Benchmark for C3H5AgOS2 (P21/c)

Volume: calculated: r2SCAN+rVV10 11.74 Å³/atom | measured: 12.36 Å³/atom (100 K, diffraction)